crystal & space group & measured & method & remark & net magnetic moment [μB per atom] \\
\hline
Co2NaF8 & P-1 & - & r2SCAN+U & the magnetic order is undecided & 0.45 \\
CsBi$_2$CdO$_6$ & P$\bar{1}$ & - & r2SCAN+rVV10 & - & 0.00 \\
Ca$_4$Ag$_3$Ge & Pmn2$_1$ & - & DFT-r2SCAN & - & 0.00 \\
Pd2SeS3 & P1 & - & r2SCAN+rVV10 & - & 0.00 \\
Heusler Rh2MnGe & Fm-3m & saturation moment per atom 1.155 μB (saturation magnetisation) & DFT-r2SCAN & - & 1.25 \\
PdGeSe & Pca2$_1$ & - & r2SCAN+rVV10 & - & 0.00 \\
mitrofanovite Pt$_3$Te$_4$ & - & - & DFT-PBE & - & 0.00 \\
C14 YOs2 & P63/mmc & - & DFT-PBE & - & 0.00 \\
NaBH4S4 & Cc & - & DFT-r2SCAN & - & 0.00 \\
USiSe & I4/mmm & - & DFT-PBE & - & 0.00 \\
ordered Cs$_{0.875}$Li$_{0.125}$Si & Pa$\bar{3}$ & - & DFT-r2SCAN & - & 0.00 \\
BiSbO$_3$ & R3m & - & DFT-PBE & - & 0.00 \\
Ba2CdH6 & I4/mmm & - & DFT-HSE06 & - & 0.00 \\
Ag$_2$ZnSe$_2$ & P2$_1$ & - & r2SCAN+rVV10 & - & 0.00 \\
beryllium phosphide & P$\bar{4}$m2 & - & DFT-r2SCAN & - & 0.00 \\
RaCO3 & P63mc & - & DFT-r2SCAN & - & 0.00 \\